{"compound": "(110) tetragonal ordered Sn0.5Ge0.5Te surface", "space_group": "P4/mmm", "system": "6.1 Å thick", "method": "DFT-PBEsol", "ionisation energy [eV]": 4.0}
{"compound": "monoclinic Al2CS", "space_group": "Cm", "system": "ε_biaxial = -1.6%, strain plane (11-20) in the ordered-cell basis", "method": "DFT (LDA)", "theoretical largest spacing between adjacent energy levels near the Fermi level [eV]": 1.508, "theoretical E_gap (HOMO-LUMO) [eV]": 1.508}
{"compound": "monoclinic ordered Ta0.25Nb0.75Sb", "space_group": "Cm", "system": "point defect Mo_Nb (site 2 of 4), substituted fraction x = 1/12", "method": "DFT (r2SCAN)", "remark": "doubtful: it includes the strain energy of another functional's geometry", "substitutional energy [eV]": 1.0}
{"compound": "monoclinic ordered Mg0.5Zn0.5O", "space_group": "Cm", "system": "point defect Cu_Zn (site 3 of 3), 16.7% Cu doping", "expt.": "Mg0.5Zn0.5O (alloy, P63mc): band gap = 4.5 eV (film)", "method": "PBEsol+U+D3", "remark": "doubtful", "theoretical largest spacing between adjacent energy levels near the Fermi level [eV]": 1.187}
{"compound": "GaAs", "expt.": "band gap = 1.42 eV (300 K, bulk)", "method": "PBE+D3(BJ)", "remark": "doubtful: the gap is so narrow that the bands may be crossed or inverted", "theoretical VBM–CBM gap [eV]": 0.0}
{"compound": "(110) tetragonal Sc2AlN3 surface", "space_group": "I4/mmm", "system": "6.6 Å thick", "method": "DFT-PBE", "ionisation energy [eV]": 3.6}
{"compound": "(0001) alpha-quartz GeO2 surface", "system": "11.4 Å thick", "method": "DFT-PBEsol", "surface energy γ [J/m²]": 0.6}
{"compound": "monoclinic Nb2O5", "space_group": "Cm", "expt.": "Nb2O5 (phase not stated): formation enthalpy = -1901 kJ/mol (298 K)", "method": "DFT-PBEsol", "formation enthalpy [eV/atom]": -2.7}
{"compound": "trigonal Pt3Se4Te2", "space_group": "P3m1", "system": "point defect Cl_Se (site 1 of 4), substituted fraction x = 1/16", "method": "PBE+D3(BJ)", "DOS near EF (about ±0.4 eV) [states/eV per atom]": 0.333}
{"compound": "trigonal BiSb5Te6", "space_group": "P3m1", "system": "point defect Si_Sb (site 3 of 5), substituted fraction x = 1/15", "method": "DFT (LDA)", "remark": "doubtful: it includes the strain energy of another functional's geometry", "substitutional energy [eV]": 0.7}
{"compound": "(110) zincblende GaN surface", "space_group": "F-43m", "system": "6.4 Å thick", "method": "DFT (LDA)", "surface energy γ [J/m²]": 2.1}
{"compound": "HfRu", "system": "film, in (110) orientation,, approx. thickness 9 Å, Zr instead of the outermost Hf", "method": "vdW-DF-cx", "DOS near EF (about ±0.2 eV) [states/eV per atom]": 0.741}
{"compound": "rhombohedral ScInO3", "space_group": "R3c", "system": "point defect Sn_In, substituted fraction x = 1/8", "method": "PET-OMat-S (machine-learned potential)", "substitutional energy [eV]": 0.2}
{"compound": "WMn2B4", "space_group": "Immm", "system": "(010) surface, 7.7 Å film", "method": "DFT-PBE", "work function [eV]": 5.0}
{"compound": "MgZnSi2N4", "space_group": "Pc", "method": "DFT (r2SCAN)", "remark": "doubtful: it includes the strain energy of another functional's geometry", "formation enthalpy [eV/atom]": -1.1}
{"compound": "MnWO4", "space_group": "P2/c", "expt.": "ordered moment = 4.6 μB (for Mn, at a low temperature, by neutron powder diffraction, on a polycrystal)", "method": "SCAN", "maximum local spin moment [μB]": 4.427}
{"compound": "tetragonal PbSnSe2", "space_group": "P4/nmm", "system": "neutral point defect H_i, 32-atom supercell, elemental reference states", "method": "DFT (LDA)", "remark": "doubtful", "defect formation energy [eV]": 1.0}
{"compound": "(010) orthorhombic FeCoB surface", "space_group": "Ima2", "system": "10.1 Å thick", "method": "DFT-PBE", "mean nearest-neighbor separation [Å]": 2.045, "z_max − z_min of the slab's atomic positions [Å]": 9.089, "shortest interatomic contact [Å]": 1.808}
{"compound": "ZrTiN2", "space_group": "Pmmn", "system": "(010) surface, 4.5 Å film", "method": "DFT-PBE", "mean nearest-neighbor separation [Å]": 2.130, "z_max − z_min of the slab's atomic positions [Å]": 2.298, "shortest interatomic contact [Å]": 2.092}
{"compound": "(110) tetragonal ordered PbS0.5Se0.5 surface", "space_group": "P4/mmm", "system": "8.9 Å thick", "method": "DFT (LDA)", "ionisation energy [eV]": 4.5}
{"compound": "(110) tetragonal Cu4Zn surface", "space_group": "I4/m", "system": "4.1 Å thick", "method": "revPBE", "work function [eV]": 3.8}
{"compound": "(110) face-centered cubic Hf surface", "system": "18.7 Å thick", "method": "optB86b-vdW", "DOS near EF (about ±0.2 eV) [states/eV per atom]": 1.395}
{"compound": "(100) tetragonal HfO2 surface", "system": "7.1 Å thick", "method": "DFT-PBE", "ionisation energy [eV]": 5.7}
{"compound": "monoclinic Ge2Si", "space_group": "P21/m", "system": "point defect B_Si, substituted fraction x = 1/8", "method": "DFT (r2SCAN)", "remark": "doubtful: it includes the strain energy of another functional's geometry", "substitutional energy [eV]": 0.8}
{"compound": "SnSiO4", "space_group": "C2221", "system": "(110) surface, 10.2 Å film", "method": "HSE06@PBE", "theoretical VBM–CBM gap [eV]": 4.2}
{"compound": "rhombohedral La2BiAlO6", "space_group": "R-3", "method": "DFT-PBE", "compression modulus [GPa]": 119}
{"compound": "(11-20) rhombohedral ordered Cd0.5Zn0.5Se surface", "space_group": "R3m", "system": "4.1 Å thick", "method": "DFT-PBE", "ionisation energy [eV]": 5.7}
{"compound": "OsFe3B4", "space_group": "Pm", "method": "MS2", "net magnetization [μB per atom]": 0.6}
{"compound": "(001) perovskite MgGeO3 surface", "system": "5.0 Å thick", "method": "HSE06@PBE", "ionisation energy [eV]": 7.5}
{"compound": "Ge2SSe", "space_group": "Cm", "system": "(010) surface, 5.8 Å film", "method": "DFT-PBEsol", "surface energy γ [J/m²]": 0.4}
{"compound": "cubic LiIn3", "space_group": "Pm-3m", "system": "point defect Ga_In, substituted fraction x = 1/24", "method": "DFT (r2SCAN)", "DOS near EF (about ±0.4 eV) [states/eV per atom]": 0.336}
{"compound": "(11-20) trigonal ordered In0.5Ga0.5Sb surface", "space_group": "P3m1", "system": "4.5 Å thick", "expt.": "bulk In0.5Ga0.5Sb (alloy, F-43m): band gap = 0.43 eV", "method": "DFT-PBEsol", "theoretical VBM–CBM gap [eV]": 1.3}